First-principles data

crystal	symmetry	case	theory	remark	atomic volume [A^3/atom]	lab value
tetragonal Y₂ScAlO₆	P4/mmm	-	DFT-PBE	-	11.6	-
rhombohedral GeHf₃C₃Sn	R3m	-	PET-OMAD-S (machine-learned potential)	-	17.7	-
tetragonal WCu	P4/nmm	-	PET-OMat-S (machine-learned potential)	-	14.3	-
cubic K₂AgMnF₆	Fm3̄m	-	SevenNet-0 (machine-learned potential)	-	16.3	-
hexagonal Mn₆IrPd	P6̄m2	-	PW91	doubtful	11.8	-
trigonal Cd₂STe	P3m1	-	DFT-PBEsol	-	29.4	-
trigonal PbSi₃C₂Ge₂	P3m1	-	GFN1-xTB (tight binding)	-	17.3	-
hexagonal NaSnP	P6₃mc	-	PET-OMAD-S (machine-learned potential)	-	25.0	-
WReS4	P-6m2	at 6 GPa	r²SCAN+rVV10	-	16.5	-
orthorhombic W₅Ge₃Si₇	Fmm2	+1% uniaxial strain along [100]	DFT-PBE	-	14.3	-
beta-molybdenum disilicide	-	-	PET-OMat-S (machine-learned potential)	-	13.5	MoSi2 (I4/mmm): volume = 13.42 Å³/atom (diffraction)
cubic Si₃Sb₄	I4̄3d	-	PET-MAD-S 1.6 (machine-learned potential)	-	27.7	-
rhombohedral TiCr₃O₆	R3	+2% uniaxial strain along [1-100]	DFT-PBEsol	-	9.6	-
orthorhombic Ni₅AuSn₂	Amm2	at 5 GPa	DFT-PBEsol	-	13.1	-
anti-K2NiF4-type Ba₄As₂O	-	+2.4% biaxial strain in the (100) plane	PBEsol+D3	-	32.9	-
SnCdO2	P4mm	-	PBE+D3(BJ)	-	17.0	-
PbAl2HfO6	P4/mmm	-	DFT-r2SCAN	-	10.1	-
2H-silicon carbide	P6₃mc	-1.5% biaxial strain in the (0001) plane	DFT (LDA)	-	10.0	unstrained SiC (P63mc): volume = 10.34 Å³/atom (diffraction)
Sb2STe2	Cm	at 6 GPa	rev-vdW-DF2	-	26.1	-
GeC	Imm2	-	rev-vdW-DF2	-	15.1	-
tetragonal Cd₇Si	P4/mmm	+0.5% uniaxial strain along [001]	DFT-PBEsol	-	20.5	-
monoclinic Mg₂YPO₆	Cc	-	MACE-MPA-0 (machine-learned potential)	-	11.8	-
zinc-blende AlAs	F-43m	-1.6% biaxial strain in the (110) plane	DFT-r2SCAN	-	22.4	unstrained AlAs (F-43m): volume = 22.67 Å³/atom (diffraction)
orthorhombic Zr₂VRu₃Si₃	Amm2	-	DFT-PBE	-	15.2	-
orthorhombic Li₂ScTa	Pmm2	-	vdW-DF2	-	19.7	-
hexagonal MgLaTl	P6̄2m	+0.8% uniaxial strain along [11-20]	PET-OMAD-S (machine-learned potential)	-	27.5	unstrained MgLaTl (P-62m): volume = 28.07 Å³/atom (diffraction)
B1 yttrium monoselenide	-	-	r²SCAN+SOC	-	23.9	volume = 23.76 Å³/atom (diffraction)
cubic trinickel aluminide (Ni₃Al)	Fm3̄m	at 6 GPa	WC	-	10.8	-
monoclinic Y₆ScGaN₈	C2/m	+1.5% uniaxial strain along [010]	PET-OMat-S+D3(BJ) (machine-learned potential)	-	13.5	-
K2S3	Pnma	-	PET-OMAD-S (machine-learned potential)	-	26.1	K2S3 (Cmc21): volume = 27.08 Å³/atom (diffraction)
Ga6P5As	P3m1	-	PBE+D3	-	21.3	-
tetragonal molybdenum (Mo)	I4/mmm	-	DFT (LDA)	-	15.4	Mo (Im-3m): volume = 15.57 Å³/atom (diffraction)